Formula; Symmetry; experiment; Method; Result
tetragonal ZrAu₂; I4/mmm, #139; -; RPBE; spin contribution to the Zr magnetic moment 0.16 μ_B
B2 ZrCo; Pm-3m; -; HSEsol; "spin contribution to the Zr magnetic moment 0.34 μ_B; spin contribution to the Co magnetic moment 1.75 μ_B"
MgCu2-type ZrZn₂; -; -; r2SCAN+rVV10; spin contribution to the Zr magnetic moment 0.69 μ_B
C15 ZrFe2; Fd-3m; ordered moment = -0.32 μB (single crystal, for Zr, 4.2 K, polarized and unpolarized neutron diffraction), ordered moment = 1.56 μB (MgCu2 type, for Fe); PBE0; "spin contribution to the Zr magnetic moment 0.98 μ_B; spin contribution to the Fe magnetic moment 3.00 μ_B"
AuBe5-type ZrNi₅; F-43m, #216; -; rVV10; "spin contribution to the Zr magnetic moment 0.02 μ_B; spin contribution to the Ni magnetic moment 0.28 μ_B"